Computed values

Calculations on Cu2WO4 in P-1 with r2SCAN yield a computed band gap of 1.30 eV. Measurements on Cu2WO4 (P1) find a band gap of 1.97 eV (powder, diffuse reflectance). With r2SCAN, we obtain for the (110) face of ordered CdTe0.5Se0.5 in P-4m2 a r²SCAN adsorption energy E_ads of molecularly adsorbed CH4 of -0.08 eV.